Benchmark for Li2ZrTeO6 (R3)

Lattice thermal conductivity at 300 K: calculated: r2SCAN 7.3 W/(m K) | expt.: 4.14 W/(m K) (thermal conductivity, in the basal plane, 295 K)
Band gap: calculated: LDA 3.04 eV; GW (G0W0 from PBE) 4.85 eV; r2SCAN 3.74 eV; PBE 2.84 eV; revTPSS 3.04 eV; r²SCAN+rVV10 3.77 eV; PBE0 5.32 eV; GW (G0W0 from PBEsol) 4.87 eV; mBJ 4.06 eV; HSE06@PBE 5.00 eV; HSE06 4.86 eV; PBEsol 2.84 eV; r²SCAN+D3(BJ)-ATM+SOC 3.79 eV; TPSS 3.36 eV | expt.: 4.06 eV; 4.08 eV
Lattice constant c: calculated: r2SCAN 13.89 Å; PBEsol 13.88 Å; PBE 14.02 Å | expt.: 13.847 Å (diffraction); 13.851 Å (diffraction)